DFT results

Crystal & Space group & Case & Functional & Remark & Result & observed \\
\hline
indium monosulfide & - & sheet & LDA & - & E_vac − E_CBM 4.00 eV & - \\
Ga2GeSiO7 & Cm & - & PBE & - & average of the 6 shortest interatomic distances from the Ga site 2.125 Å & - \\
ordered GaAs₀.₂₅Sb₀.₇₅ & #38 & - & PBEsol & - & volume 27.0 A^3/atom & - \\
rock salt silver chloride & #225 & -0.8% strain applied along the [001] axis & GFN1-xTB (tight binding) & - & volume 21.6 A^3/atom & unstrained AgCl (Fm-3m): volume = 21.33 Å³/atom (diffraction) \\
cadmium fluoride & #60 & - & PBEsol & - & CBM effective mass 0.41 m₀ & CdF2 (Fm-3m): electron mass = 0.4 m_e \\
AuCu₂ & #139 & - & WC & - & electronic density of states near the Fermi level (within about 0.2 eV) 0.302 states/eV per atom; average electron speed at the Fermi level 10.28 10⁵ m/s & - \\
YGaN₂ & #156 & - & HSE06 & - & computed energy gap 2.09 eV & - \\
Ga₂AlPSb₂ & #156 & (0001) plane strained biaxially by +2.25% & r2SCAN+rVV10 & - & computed energy gap 0.00 eV & - \\
Pb₂TiRuO₆ & #123 & - & PBE & doubtful & spin polarization ratio near the Fermi energy 14.59 %; maximum local spin moment 0.281 μB & - \\
ordered Si₀.₅Ge₀.₅ & #166 & (0001) plane strained biaxially by +1.5% & optB88-vdW & - & volume 22.7 A^3/atom & - \\
AlB₂P₃ & #63 & at a pressure of 1.5 GPa & rev-vdW-DF2 & - & volume 17.0 A^3/atom & - \\
HfTa₂Nb₂N₅ & #107 & (001) plane strained biaxially by +1.6% & MACE-MPA-0 (machine-learned potential) & - & volume 11.3 A^3/atom & - \\
ordered In₀.₄Ga₀.₄Al₀.₂N & #160 & - & RPBE & doubtful: it includes the strain energy of another functional's geometry & formation energy from the elements -0.31 eV per atom & - \\
Ba3ZrTi2O9 & P4mm & +2% biaxial strain in the (001) plane & rigid-ion Morse (force field) & - & volume 13.9 A^3/atom & - \\
Rb₂Sn₂H₅Br & #123 & - & LDA & - & computed energy gap 0.00 eV & - \\
As5P3O12 & P1 & - & PBE+D3(BJ) & - & volume 15.0 A^3/atom & - \\
Zr₄CrC₂N₃ & #139 & - & SevenNet-0 (machine-learned potential) & - & G_H 110.0 GPa; Young's modulus E in the Hill approximation 282.4 GPa; elastic stiffness c11 347.6 GPa; elastic stiffness c12 173.2 GPa; elastic stiffness c13 121.3 GPa; elastic stiffness c33 430.7 GPa & - \\
B1 magnesium oxide & - & (111) plane strained biaxially by -0.8% & PET-OMat-S (machine-learned potential) & - & volume 9.5 A^3/atom & unstrained MgO (Fm-3m): volume = 9.34 Å³/atom (diffraction) \\
hafnium oxysulfide & #198 & - & PBE & - & elastic stiffness c44 58.93 GPa; Poisson's ratio (Voigt–Reuss–Hill average) 0.321; v_L (polycrystal) 5.216 km/s; S-wave velocity of the polycrystalline material 2.677 km/s; Debye temperature (elastic) 358.3 K & - \\
ordered Hf₀.₃₇₅Ti₀.₆₂₅N & #115 & - & SevenNet-l3i5 (machine-learned potential) & - & volume 10.5 A^3/atom & - \\
copper monotelluride & - & sheet, biaxially strained in plane by +4.5% & PBEsol & - & work function φ 4.79 eV & - \\
ordered Ba₀.₅Ca₀.₅CrO₃ & #123 & (001) plane strained biaxially by -2% & PBEsol & not the ground state & volume 10.9 A^3/atom & - \\
t-tellurium & - & - & SCAN & without LO-TO splitting & top zone-centre optical mode 131 cm-1 & highest zone-centre phonon = 140 cm⁻¹ (trigonal, 300 K, Raman scattering) \\
Ge2HfSiN4O2 & P1 & +2% uniaxial strain along [010] & RPBE & - & hole effective mass (harmonic mean over directions) 3.147 m₀ & - \\
Mg4TeSeS2 & Cm & - & PW91 & doubtful & hole effective mass (harmonic mean over directions) 0.656 m₀ & - \\
In2NP & P3m1 & - & PBE & - & bulk elastic modulus 76 GPa & - \\
Co₄NiSi₁₀ & #71 & at a pressure of 4 GPa & r²SCAN & - & largest Si–ligand distance in the first coordination shell 2.665 Å; relative volume change -1.940 % & - \\
Bi₂FeAlO₆ & #148 & - & r²SCAN & - & computed energy gap 1.48 eV & - \\
rock salt hafnium carbide & #225 & (001) plane strained biaxially by -1.6% & PET-OMat-S (machine-learned potential) & - & lowest zone-center optical phonon frequency (negative if imaginary) 350.6 cm-1 & - \\
Mn5FeGe2 & Amm2 & +1.5% shear strain between [100] and [010] & PBEsol & - & electronic density of states near the Fermi level (within about 0.2 eV) 0.824 states/eV per atom; spin polarization ratio near the Fermi energy 23.05 %; maximum local spin moment 1.610 μB; ΔE vs. the undeformed cell 0.622 meV atom⁻¹; shear stress 1.135 GPa & - \\
ordered In₀.₇₅Ga₀.₂₅P₀.₅As₀.₅ & #25 & - & PET-OMAD-S (machine-learned potential) & without LO-TO splitting & top zone-centre optical mode 325 cm-1 & - \\
Pb2Ga2Te5 & P-3m1 & -1% biaxial strain in the (11-20) plane & rev-vdW-DF2 & - & volume 29.8 A^3/atom & - \\